Computed values

rev-vdW-DF2 run on IrPtGe (P-62m) finished: formation energy = -0.02 eV/atom
AM05 run on CrRu5 (Cmmm) (remark: doubtful: it includes the strain energy of another functional's geometry) finished: formation energy = 0.13 eV/atom
rev-vdW-DF2 run on LaHf3 (P-6m2) (remark: doubtful: it includes the strain energy of another functional's geometry) finished: formation energy = 0.14 eV/atom
SG4 run on NaLi2P (R3m) finished: formation energy = -0.47 eV/atom
DFT (r2SCAN) run on Y4PAsBi2 (P2/m) finished: formation energy = -1.46 eV/atom
optB88-vdW run on LaGeNO2 (Imma) (remark: doubtful: it includes the strain energy of another functional's geometry) finished: formation energy = -2.04 eV/atom
hybrid DFT (HSE06) run on EuAgSF (P4/nmm) finished: formation energy = -2.14 eV/atom
LAK run on CaIrAu (Imma) (remark: doubtful: it includes the strain energy of another functional's geometry) finished: formation energy = -0.48 eV/atom
PET-OMat-S (machine-learned potential) run on Sn2Bi2Te5 (Cm) finished: formation energy = -0.22 eV/atom
hybrid DFT (HSE06) run on ZrTi2Te6 (P-31m) (remark: doubtful: it includes the strain energy of another functional's geometry) finished: formation energy = -0.89 eV/atom
optB86b-vdW run on PtAl (C2/m) (remark: doubtful: it includes the strain energy of another functional's geometry) finished: formation energy = -0.98 eV/atom; vs expt.: PtAl (P213): formation enthalpy = -199.9 kJ/mol (quoted from the de Boer and Pretorius compilations)
SCAN+rVV10 run on Sr2PdO4 (Cmmm) finished: formation energy = -2.09 eV/atom